DFT results

With HSE12s, we obtain for Au2GaSn2 in Cmc21 (+2.4% uniaxial strain parallel to [010]) a volume of 24 Å³ per atom.
Calculations on MoP in P63/mmc ((0001) plane strained biaxially by -2%) with PET-OMat-S (machine-learned potential) yield a volume of 14 Å³ per atom. Experimentally, unstrained MoP (P-6m2) has a volume of 14.35 Å³/atom (diffraction).
With r²SCAN, we obtain for InTe in Fm-3m (-2% uniaxial strain parallel to [110]) a volume of 30 Å³ per atom. Experiment gives unstrained InTe (Fm-3m) a volume of 29.22 Å³/atom (diffraction).
Calculations on Li3ErBi2 in P-3m1 with GGA-PBEsol yield a volume of 22 Å³ per atom.
Calculations on Cu6Hf2TiAs6 in P-31m with GGA-PBEsol yield a volume of 16 Å³ per atom.
With GGA-PBEsol, we obtain for EuNiCu2 in R3m a volume of 17 Å³ per atom.
With GGA-PBEsol, we obtain for KScTe4 in P4/nbm a volume of 31 Å³ per atom.
With GGA-PBEsol, we obtain for Cs2InF5 in P4/mmm a volume of 23 Å³ per atom.
Calculations on Pb4Se3Te in Cmmm with r²SCAN yield a volume of 31 Å³ per atom.
With SevenNet-l3i5 (machine-learned potential), we obtain for Cd2PbO4 in Pbam a volume of 14 Å³ per atom.
With r²SCAN, we obtain for Nb3VCr2Co2 in Pmm2 a volume of 14 Å³ per atom.
Calculations on Pd2AuCuSn4 in P-31m with r2SCAN+SOC yield a volume of 20 Å³ per atom.